First-principles data

| Compound | Symmetry | Case | Functional | Remark | Result | observed |
|---|---|---|---|---|---|---|
| tetragonal O4SrW | - | - | r2SCAN+rVV10 | - | density 6.45 g/cm³; energy above competing phases -106 meV/atom; cohesive energy 6.55 eV/atom | density = 6.35 g/cm³ (scheelite, calculated from X-ray cell) |
| F6NiTi | R-3 | - | r2SCAN+rVV10 | - | volume 12 Å³ per atom | - |
| Hf3Te4 | C2/m | - | r2SCAN+rVV10 | - | bulk modulus 71 GPa | - |
| AgIrO8S2 | C2/m | - | r2SCANh | - | formation energy -1.1 eV per atom | - |
| BiCZr3 | Pnma | - | r2SCAN | - | volume 19 Å³ per atom | - |
| BaPt5Si2 | Immm | - | r2SCAN | - | bulk modulus 136 GPa | - |
| N2Zr3 | R-3c | no spin | r2SCAN | - | volume 14 Å³ per atom | - |
| O4SeTe | Ima2 | - | r2SCAN | - | hole self-trapping energy 0.54 eV; depth of the self-trapped hole's level 1.41 eV | - |
| AlCr2S4 | Fd-3m | - | r2SCAN | - | volume 18 Å³ per atom | - |
| GaLaPd2Si | P4/nmm | neutral Pd vacancy | r2SCAN | - | change of the net moment by a vacancy 0.00 μB | - |
| cubic CuS4Ti2 | - | - | PBEsol | - | net magnetic moment 0.0 μB per atom | - |
| FeB-type GeZr(211) surface | - | - | r2SCAN+rVV10 | - | work function 3.8 eV | - |
| TaGa3 | I4/mmm | (112) surface | r2SCAN | - | adsorption energy of O by r2SCAN -1.136 eV | - |
| CaO4W | P2/c | - | r2SCAN | - | formation energy -2.8 eV per atom | CaO4W (I41/a): formation enthalpy = -1645.2 kJ/mol, or -2.8418 eV/atom (single crystal, 298 K) |
| Br4NaSb | P2/c | neutral Br vacancy, Br-rich | r2SCAN+rVV10 | - | formation energy 2.1 eV | - |
| Ti2Ge | P-62m | - | r2SCAN | - | bulk modulus 141 GPa | - |
| AlCsSe2 | C2/c | - | r2SCAN+rVV10 | - | bulk modulus 28 GPa | - |
| Hg2NTi4(100) surface | Fd-3m | - | PBEsol | - | surface energy 1.4 J/m² | - |
| Ca4N4Zr(01-1) surface | P-1 | - | r2SCAN | - | ionization potential 2.5 eV | - |
| Al15CoGe16O48 | P312 | - | r2SCAN | - | shear modulus 77 GPa; Young's modulus 196 GPa | - |
| IrPd40Sn8Y7 | I4/mmm | - | r2SCAN | - | bulk modulus 139 GPa | - |
| xenotime O4PY | - | - | r2SCAN | - | bulk modulus 149 GPa | bulk modulus = 149 GPa (zircon, 300 K, synchrotron powder XRD) |
| AuBi2 | Pa-3 | - | r2SCANh | - | density 12.15 g/cm³; energy above competing phases 10 meV/atom | - |
| Ba2GaGeP | P21/m | (100) surface | r2SCAN | - | ionization potential 2.7 eV | - |
| As2TeSe2 | P21/c | - | r2SCAN | - | density 4.88 g/cm³; energy above competing phases -3 meV/atom; cohesive energy 2.71 eV/atom | - |
| MgMnTe2 | P-4m2 | - | r2SCAN+rVV10 | - | bulk modulus 40 GPa | - |
| Cd2ZnTe3 | Cc | - | G0W0@r2SCAN | - | calculated band gap by G0W0 1.91 eV | - |
| kesterite CdCu2GeSe4 | I-4 | - | r2SCAN | - | bulk modulus 63 GPa | - |
| F32Ge7Ru | I-43m | - | r2SCAN+rVV10, harmonic | relaxed again to a volume 8% smaller than its try's | lowest optical phonon at Γ (negative if imaginary) by r2SCAN -14 cm⁻¹; highest phonon at Γ without the LO shift by r2SCAN 789 cm⁻¹; lowest phonon among the waves that double the cell (negative if imaginary) by r2SCAN -63 cm⁻¹; most imaginary phonon (negative, or 0 if there is none) by r2SCAN -63 cm⁻¹; top of the phonon spectrum by r2SCAN 798 cm⁻¹ | - |
| Cl10Li4Mn3 | C2/m | - | r2SCAN+U+rVV10 | - | density 2.67 g/cm³; energy above competing phases 6 meV/atom | - |
| Cl4CuLiMn | Imma | - | r2SCAN+U+rVV10 | - | net magnetic moment 0.0 μB per atom | - |
| BiGaO3 | R3m | (11-20) surface | r2SCAN | perhaps lowered by a distortion | surface energy 1.1 J/m² | - |